Simulation summary

| formula | symmetry | measured | method | remark | ΔH<sub>f</sub> [eV atom⁻¹] |
|---|---|---|---|---|---|
| monoclinic Mo3ReS6Se2 | No. 8 | - | rVV10 | - | -0.73 |
| Y3Pt4 | R-3 | - | DFT (PBEsol) | - | -1.17 |
| K3TaNb2O9 | P4/mmm | - | r2SCAN meta-GGA | - | -2.86 |
| TaW2MoS8 | Pmm2 | - | DFT-LDA | doubtful: it includes the strain energy of another functional's geometry | -1.08 |
| InAlN<sub>2</sub> | I-42d | - | DFT (PBE) | - | -0.62 |
| AuCu<sub>2</sub>Sn | F-43m | - | DFT (PBE) | - | 0.06 |
| Li<sub>16</sub>Nb<sub>2</sub>N<sub>8</sub>O | R-3 | - | SevenNet-l3i5 (machine-learned potential) | - | -0.90 |
| Pb2CGe | P-4m2 | - | MS2 | doubtful: it includes the strain energy of another functional's geometry | 1.03 |
| Hf2ZrTiSi4 | Pm | - | DFT (PBEsol) | - | -0.90 |
| tetragonal Ba2CuTeO6 | No. 139 | - | DFT (PBEsol) | - | -1.86 |
| ZrSn<sub>2</sub>SiO<sub>8</sub> | P3m1 | - | PW91 | doubtful: it includes the strain energy of another functional's geometry | -1.91 |
| In3B5As8 | Pm | - | r2SCAN meta-GGA | doubtful: it includes the strain energy of another functional's geometry | 0.24 |
| NaMnVF6 | P42nm | - | r2SCAN meta-GGA | - | -3.11 |
| monoclinic ZrTaGe2Si2 | No. 5 | - | r2SCAN meta-GGA | doubtful: it includes the strain energy of another functional's geometry | -0.39 |
| PtNi<sub>3</sub>Si<sub>4</sub> | P4mm | - | DFT (PBEsol) | doubtful: it includes the strain energy of another functional's geometry | -0.53 |
| CsInP<sub>2</sub>S<sub>6</sub> | Imm2 | - | DFT (PBEsol) | - | -0.49 |
| Cd<sub>4</sub>S<sub>2</sub>SeTe | P4mm | - | r2SCAN meta-GGA | doubtful: it includes the strain energy of another functional's geometry | -0.57 |
| ScLaAl<sub>2</sub>O<sub>6</sub> | P-3m1 | - | MACE-MPA-0 (machine-learned potential) | - | -3.25 |
| LaVB<sub>2</sub> | Pnma | - | DFT (PBE) | - | -0.05 |
| GaSbI | P-3m1 | - | DFT-LDA | doubtful: it includes the strain energy of another functional's geometry | -0.17 |
| Tl2Ga2S3Se | Pm | - | DFT (PBEsol) | doubtful: it includes the strain energy of another functional's geometry | -0.33 |
| VTa<sub>3</sub>Si<sub>4</sub> | Pmm2 | - | PET-OMAD-S (machine-learned potential) | - | -0.35 |
| SrMnGe<sub>2</sub>O<sub>7</sub> | Cmcm | - | PBE+U | - | -2.15 |
| CaGa<sub>2</sub> | P6/mmm | CaGa2 (P63/mmc): formation enthalpy -116 kJ/mol (give or take 0.05, at 298 K, by liquid-gallium solution calorimetry) | DFT (PBEsol) | - | -0.51 |
| Sn<sub>2</sub>CO<sub>6</sub> | C222 | - | DFT (PBE) | - | -1.06 |
| AgInPBr | P2/m | - | DFT-LDA | doubtful: it includes the strain energy of another functional's geometry | -0.26 |
| Zn2HfSiO6 | R3 | - | DFT (PBEsol) | - | -2.44 |
| W<sub>3</sub>MoSi<sub>8</sub> | P2/m | - | PET-OMAD-S (machine-learned potential) | - | -0.48 |
| CuTlF4 | R-3m | - | revTPSS | doubtful: it includes the strain energy of another functional's geometry | -1.44 |
| PbZnSe<sub>2</sub> | R-3m | - | SevenNet-0 (machine-learned potential) | doubtful: it includes the strain energy of another functional's geometry | -0.49 |
| Pb<sub>2</sub>TaSnO<sub>6</sub> | P4/mmm | - | r2SCAN meta-GGA | - | -1.90 |
| Sb<sub>4</sub>Te<sub>2</sub>Se | R-3m | - | DFT (PBE) | doubtful: it includes the strain energy of another functional's geometry | -0.11 |